Calculated properties

Al₅Ag₆Ti (Cmmm), (001) plane strained biaxially by +1% / SevenNet-0 (machine-learned potential) / atomic volume: 17.0 Å³ per atom
KLi₂ICl₂ (I4̄2m) / PET-MAD-S 1.6 (machine-learned potential) / atomic volume: 26.6 Å³ per atom
selenium (R3̄m), under 2 GPa pressure / DFT-LDA / atomic volume: 21.8 Å³ per atom; vs experiment: Se (P21/c) at ambient pressure: volume = 30.13 Å³/atom (diffraction)
theta-Al2Cu (I4/mcm), +1.2% biaxial strain in the (100) plane / EAM (force field) / atomic volume: 14.9 Å³ per atom; vs experiment: unstrained Al2Cu (I4/mcm): volume = 14.96 Å³/atom (diffraction)
Pd₃Ti₃Ge₂Si (Imm2) / DFT (PBEsol) / atomic volume: 16.8 Å³ per atom
CuW (Pmma) / HSE06 hybrid DFT / atomic volume: 13.9 Å³ per atom
Sb₄As₂TeS₃ (Cm), ε_[010] = +1.6%, uniaxial / rev-vdW-DF2 / atomic volume: 26.0 Å³ per atom
La8Pd2Se2S3O (C2/m), at 1.5 GPa / SevenNet-0 (machine-learned potential) / atomic volume: 25.6 Å³ per atom
germanium (C2/m) / CHGNet 0.3.0 (machine-learned potential) / atomic volume: 24.8 Å³ per atom; vs experiment: Ge (Fd-3m): volume = 22.63 Å³/atom (298 K, diffraction)
ZrNbN₂ (P6̄m2) / r2SCAN meta-GGA / atomic volume: 11.3 Å³ per atom
Ge₄SnSTe₄ (R3̄m) / PET-OMAD-S (machine-learned potential) / atomic volume: 25.2 Å³ per atom
CuMo₂Ti (P4mm) / PET-OMat-S (machine-learned potential) / atomic volume: 15.0 Å³ per atom
C₃₄H₂₈N₄ (C2/m), under 1.5 GPa pressure / HSE06+D3(BJ) / atomic volume: 8.8 Å³ per atom; vs experiment: C34H28N4 (C2/m) at ambient pressure: volume = 10.25 Å³/atom (296 K, diffraction)
GeSiCSn (Pmm2) / DFT (PBEsol) / atomic volume: 18.2 Å³ per atom
Ga₃Se₂S (P3m1) / DFT-LDA / atomic volume: 22.6 Å³ per atom
TiRuCo2Si5 (P3m1) / DFT (PBEsol) / atomic volume: 13.8 Å³ per atom